Computed values

magnesium oxide (MgO), (001)-oriented surface, 8.4 Å thick film
functional: DFT-HSE06
calculated bandgap: 4.9 eV
lab value: bulk MgO (magnesia, Fm-3m): band gap = 7.8 eV

Hf₃WC₄ in R3̄m, no. 166, Vac_{W}⁰ defect, supercell size: 32 atoms
functional: DFT-PBE
mean radial shift ⟨Δr⟩ of the defect's first neighbours (negative if inward): 0.073 Å
maximum atomic displacement in the host lattice: 0.086 Å

MnFeSSe in Pmm2, no. 25
functional: DFT-r2SCAN
DOS near E_F (about ±0.2 eV): 0.558 states/eV per atom
mean Fermi velocity ⟨v_F⟩: 3.437 10⁵ m/s
spin polarization near E_F: 10.47 %
maximum spin magnetic moment on a single atom: 2.664 Bohr magnetons

MnFe₂Ni₉ in P3̄m1, no. 164
functional: DFT-PBEsol
cell parameter a: 4.943 Å
lattice parameter c: 6.056 Å
density ρ: 9.006 g cm⁻³
mean nearest-neighbour (NN) spacing: 2.461 Å
closest atom–atom distance: 2.458 Å

Bi2SeSCl2 in Pmc21
functional: PBE+D3(BJ)
E_f: -0.8 eV/atom

ordered ZrSSe₀.₅Te₀.₅ in P3m1, no. 156, Se_{Te}⁰ defect, 24-site supercell, all Δμ = 0 relative to the elemental phases
functional: DFT-PBEsol
remark: doubtful: it includes the strain energy of another functional's geometry
formation energy E_f: -0.8 eV

HfSeS in P2/m, no. 10
functional: PBE+D3(BJ)
energy relative to the composition-weighted average of HfS₂ and HfSe₂ in their P3̄m1 forms: 3.076 meV per atom

Mg5CdO6 in C2/m, neutral O vacancy (next to 2 Cd and 4 Mg), 24-atom cell
functional: DFT-PBEsol
calculated max. energy gap near E_F: 2.054 eV
calculated E_gap (HOMO-LUMO): 2.054 eV

Mg₂CdZn₃O₆ in C2, no. 5
functional: B3LYP
remark: doubtful: it includes the strain energy of another functional's geometry
energy relative to the composition-weighted average of CdZnO₂ and MgZnO₂ in their P4̄m2 forms: 3.747 meV per atom

In₃AlGa₂N₆ in P31m, no. 157
functional: GW (G₀W₀@PBE)
calculated bandgap: 1.1 eV

ordered Cd₀.₅Zn₀.₅O in P3m1, no. 156, (112̄0)-oriented surface, 10.1 Å thick film
functional: DFT-PBEsol
E_vac − E_VBM: 5.8 eV

niobium diarsenide (NbAs₂) in C2/m, no. 12
functional: DFT-PBE
remark: doubtful: it includes the strain energy of another functional's geometry
E_f: -0.5 eV/atom

ordered Sn₀.₅Ge₀.₅Se₀.₅Te₀.₅ in Pmc2₁, no. 26, sheet, 3-layer stack
functional: rev-vdW-DF2
mean nearest-neighbour (NN) spacing: 2.720 Å
thickness between the outermost atoms: 14.31 Å
mean interlayer spacing ⟨d⟩: 5.681 Å

TiW₃C₂N₂ in P3m1, no. 156
functional: DFT-PBEsol
cell parameter a: 2.884 Å
lattice parameter c: 11.23 Å

4H-tin disulfide in P6₃mc, no. 186, sheet, 4-layer stack
functional: PBE+D3(BJ)
remark: doubtful
E_vac − E_VBM: 6.6 eV
lab value: SnS2 (P-3m1): ionisation energy = 6.44 eV (single crystal, 300 K, slight surface contamination, possible band bending, XPS)

ordered VSSe₀.₅Te₀.₅ in P3m1, no. 156, Sc_{V} defect (next to 3 Se and 3 Te), with 25% scandium
functional: PBE+D3(BJ)
cell parameter a: 3.300 Å
lattice parameter c: 12.54 Å
mean distance between the dopant and its 6 nearest neighbours: 2.774 Å
relative change in volume per atom: 5.935 %

ZrCl4 in P2/c
functional: PBE+D3(BJ)
remark: doubtful
atomic volume: 28 Å³/atom
lab value: volume = 27.82 Å³/atom (diffraction)

wurtzite InP in P63mc, (10-10) surface, 14.6 Å film
functional: r²SCAN+rVV10
EA: 4.2 eV
lab value: InP (zinc blende, F-43m): electron affinity = 4.38 eV (300 K)

bcc Fe in Im-3m, (001) surface, 11.2 Å film
functional: AM05
DOS near E_F (about ±0.2 eV): 1.269 states/eV per atom
spin polarization near E_F: -8.80 %
maximum spin magnetic moment on a single atom: 3.019 Bohr magnetons

ordered CdSe₀.₅Te₀.₅ in P3m1, no. 156, (112̄0)-oriented surface, 4.5 Å thick film
functional: DFT-PBE
mean nearest-neighbour (NN) spacing: 2.650 Å
vertical distance between the film's topmost and bottommost nuclei: 2.994 Å
closest atom–atom distance: 2.600 Å

SnSi₅C₆ in P3m1, no. 156, Vac_{Si}⁰ defect (site 3 of 5), supercell size: 36 atoms
functional: DFT (LDA)
remark: doubtful: the moment doesn't fit the electron count, so bands are partly filled on this k-mesh
M_tot per cell: 1.2 Bohr magnetons
maximum spin magnetic moment on a single atom: 0.471 Bohr magnetons

zinc blende boron phosphide, (110)-oriented surface, 6.4 Å thick film
functional: DFT-PBE
surface energy σ: 1.9 J/m^2

LaSi₂TaO₈ in I4̄m2, no. 119, (100)-oriented surface, 6.9 Å thick film
functional: HSE06@PBE
calculated bandgap: 5.1 eV

CoCu in P6̄m2, no. 187, (112̄0)-oriented surface, 7.5 Å thick film
functional: DFT-PBE
mean nearest-neighbour (NN) spacing: 2.394 Å
vertical distance between the film's topmost and bottommost nuclei: 6.233 Å
closest atom–atom distance: 2.325 Å